Computed values

formula, symmetry, case, expt., method, remark, result
CsCl-type MnNi, -, uniaxial [001] strain of -2%, -, PBEsol+DMFT, -, maximum PM-phase persistent d-shell moment 3.527 μ_B; max. instantaneous d moment 3.680 μ_B
VWO4, Pmc21, -, -, PBEsol+U, -, DOS near EF (about ±0.4 eV) 0.199 states/eV per atom; spin polarisation of the electronic states near the Fermi level 1.97 %; largest local spin magnetic moment μ_spin 1.830 μ_B
tetragonal GaAlIn₂Ni₁₂, #139, biaxially strained by -1.6% in the (001) plane, -, PBEsol, -, calculated E_gap 0.00 eV
ZrTi3V8N4, I4mm, -, -, PBEsol, -, ΔEf -0.97 eV/atom
orthorhombic AuS₂Cl, #20, in the AuS₂Br lattice, -, r2SCAN+D3(BJ), -, calculated E_gap 1.30 eV
BaInTe2F, P4/mmm, -, -, PBEsol, -, DOS near EF (about ±0.2 eV) 0.314 states/eV per atom; arithmetic mean of the Voigt and Reuss shear moduli 17.97 GPa; VRH-averaged elastic modulus E 47.76 GPa; elastic stiffness constant C11 92.07 GPa; elastic stiffness constant C12 25.10 GPa; elastic stiffness constant C13 23.40 GPa
trigonal Zr₃HfS₆Se₂, #156, -, -, LDA, doubtful: it includes the strain energy of another functional's geometry, ΔEf -1.59 eV/atom
α-NiMoO4, C2/m, +0.8% biaxial strain in the (001) plane, "NiMoO4 (C2/m): a = 9.592, b = 8.755, c = 7.655 Å (powder, X-ray diffraction, on the paper's own axes)", HSE06, -, lattice parameter along the a axis 9.675 Å; lattice constant b 8.855 Å; lattice parameter c 7.599 Å; mass density 4.897 g/cm3; mean nearest-neighbor separation 1.820 Å; smallest first-neighbour distance of nickel 2.015 Å
monoclinic Co₂Cr, #8, under 12 GPa, -, r²SCAN, doubtful, total magnetic moment per atom 0.55 μB per atom
Pb3Mg3Se2Te4, Cm, -, -, PBEsol, -, mean bond length between the Pb site and its 4 nearest neighbours 3.040 Å
cubic SnMgF₆, #225, -, -, MACE-MPA-0 (machine-learned potential), -, arithmetic mean of the Voigt and Reuss shear moduli 40.85 GPa; VRH-averaged elastic modulus E 102.9 GPa; elastic stiffness constant C11 168.7 GPa; elastic stiffness constant C12 22.64 GPa; elastic stiffness constant C44 27.11 GPa; Poisson's ratio (Hill) 0.260
tetragonal HfZnCu₂S₄, #82, -, -, HSE06, -, calculated smallest direct gap 2.812 eV
orthorhombic Al₈P₇As, #42, -, -, r²SCAN, -, me* 0.32 m_e
orthorhombic MoNb₂TiS₈, #44, in the ZrNb₂MoS₈ lattice, -, GFN1-xTB (tight binding), -, DOS near EF (about ±0.4 eV) 0.879 states/eV per atom
monoclinic C₅FeO₅, #15, under 0.5 GPa, -, LDA+U, doubtful, hole eff. mass (directional harmonic avg.) 5.613 m_e
thortveitite-type V₂Mn₂O₇, -, -, -, PBEsol, doubtful: it relaxed to a cell whose proportions differ from the given one's by over 8%; without LO-TO splitting, maximum zone-center phonon frequency (no LO-TO splitting) 766 cm-1